First-principles data

Within HSE06@PBE, a sheet of Sn2S3Se (space group Cm) (1 layer) is found to have a calculated lowest direct bandgap of 1.950 eV.

Within HSE06@PBE, the HfO₂ (100) surface (space group Pca2₁) (5.3 Å thick) is found to have a calculated lowest direct bandgap of 5.891 eV. Experimentally, bulk HfO2 (phase not stated) has a smallest direct gap of 5.9 eV.

Within DFT-PBE, the CdZnF₄ (100) surface (space group Cmmm) (13.9 Å thick) is found to have a calculated lowest direct bandgap of 2.487 eV.

Within DFT-PBEsol, the TiO₂ (010) surface (space group Pnma) (3.7 Å thick) is found to have a calculated lowest direct bandgap of 3.508 eV. In experiments on bulk TiO2 (anatase, I41/amd), the smallest direct gap is 3.5 eV.

Within DFT-HSE06, the rock-salt YN (110) surface (space group Fm-3m) (10.3 Å thick) is found to have a calculated lowest direct bandgap of 1.555 eV. Experiment gives bulk YN (Fm-3m) a smallest direct gap of 1.45 eV (powder, optical absorption edge).

The (11-20) surface of LiYS2 (space group R-3m) (3.9 Å film) was studied in GLLB-SC, where its calculated lowest direct bandgap equals 5.567 eV.

Within r2SCAN+D3(BJ), a sheet of MoTe₄Br (space group P-1) (1L nanosheet) is found to have a calculated lowest direct bandgap of 1.328 eV.

Within DFT-PBE, the NaYbS₂ (11-20) surface (space group R-3m) (7.8 Å thick) (remark: 4f levels left out) is found to have a calculated lowest direct bandgap of 2.631 eV.

Within rev-vdW-DF2, a sheet of skippenite (Bi₂Se₂Te) (space group R-3m) (1L nanosheet) is found to have a calculated lowest direct bandgap of 1.175 eV. When bulk Bi2Se2Te (alloy, R-3m) is measured, the band gap is 0.25 eV (ARPES at 10-80 K).

Within PBE0@PBE, the SrSnS₃ (010) surface (space group Pnma) (3.9 Å thick) is found to have a calculated lowest direct bandgap of 4.504 eV.

Within PBE0@PBE, the InGaO₃ (0001) surface (space group R-3) (9.4 Å thick) is found to have a calculated lowest direct bandgap of 4.210 eV. Experimentally, bulk InGaO3 (β-Ga2O3 type, C2/m) has a band gap of 3.3 eV (approximate).

Within LAK, the NbVO₅ (010) surface (space group Cm) (9.3 Å thick) is found to have a calculated lowest direct bandgap of 2.171 eV.